Compound & Symmetry & Theory & Calculated bandgap energy [eV] & expt. \\
\hline
spinel magnesium scandium selenide & - & HSE06 & 2.02 & optical gap 2.3 eV (a weak edge, below a stronger one near 2.8 eV, at 295 K, from a Tauc plot of absorption, on a powder) \\
MgCdSi$_2$As$_4$ & No. 17 & HSE06 with spin-orbit coupling & 1.70 & - \\
La$_3$PdPt$_2$Sn$_3$ & No. 189 & r2SCAN & 0.00 & - \\
Zr$_3$Pd$_4$As$_4$ & No. 215 & HSE06 & 0.90 & - \\
Mg$_2$TaN$_3$ & No. 15 & HSE06 & 1.61 & - \\
CaZnNI & No. 62 & r2SCAN & 2.41 & - \\
ZnGaPS & No. 31 & HSE06 & 2.76 & - \\
WS$_4$ & No. 5 & an optimally tuned hybrid with spin-orbit coupling & 1.86 & - \\
SbAsO$_4$ & No. 11 & HSE06+D3 & 4.78 & - \\
LiSrP & No. 62 & an optimally tuned hybrid with spin-orbit coupling & 2.15 & - \\
anti-K2NiF4-type Ca$_4$As$_2$O & - & HSE06 & 1.94 & - \\
KAgO2 & Cmcm & HSE06 & 2.66 & - \\
AgPt$_2$Se$_3$ & No. 164 & HSE06 & 0.56 & - \\
MgMo$_2$N$_3$ & No. 166 & r2SCAN & 0.00 & - \\
TiNbAl$_2$ & No. 123 & r2SCAN & 0.00 & - \\
Li$_4$Ba & No. 139 & r2SCAN & 0.00 & - \\
AgAlAs2K2 & Ibam & r2SCAN+rVV10 & 1.17 & - \\
Ba$_2$ZnTeO$_6$ & No. 166 & GW (G0W0@r2SCAN) & 4.40 & band gap 3.52 eV (12-layer polytype, powder, UV-visible absorption) \\
Li2Au & P6/mmm & r2SCAN & 0.00 & - \\
KLaSiS$_4$ & No. 4 & DD-r2SCANH with spin-orbit coupling & 4.61 & - \\
Zr2Ru3Sb2 & R3m & r2SCAN & 0.78 & - \\
K2PtAt6 & Fm-3m & r2SCAN+rVV10 & 0.00 & - \\
RbHg$_2$PBr$_2$ & No. 115 & DD-RSH-CAM with spin-orbit coupling & 2.50 & - \\
TlLu$_2$GaS$_4$ & No. 166 & HSE06 & 1.50 & - \\